Compound  Symmetry  System  Functional  Theoretical bandgap [eV]  lab value
Sn4SeTe7  Pm  on the lattice of W4SeTe7  PBE+D3(BJ)  0.00  -
AlBN2  P3m1  -  GW (G0W0 from PBEsol)  3.05  -
Hf$_2$ZrC$_2$N  No. 156  -  RPBE  0.00  -
InGa$_2$N$_3$  No. 156  -  HSE06@PBE  1.53  -
wurtzite InN  P63mc  +1.5% uniaxial strain along [1-100]  HSE06  0.45  unstrained InN (wurtzite, P63mc): band gap = 0.69 eV (298 K)
orthorhombic GeS  -  uniaxial strain ε = +1% along [001]  HSE06@PBE  1.68  unstrained GeS (orthorhombic layered, Pnma): band gap = 1.69 eV (80 K, optical absorption)
FeSi-type OsSi  No. 198  -  PBEsol  0.48  band gap = 0.34 eV (cubic)
alpha-Pt$_2$Si  -  biaxial ε$_∥$ = +0.5%, (001) plane  PBE  0.00  -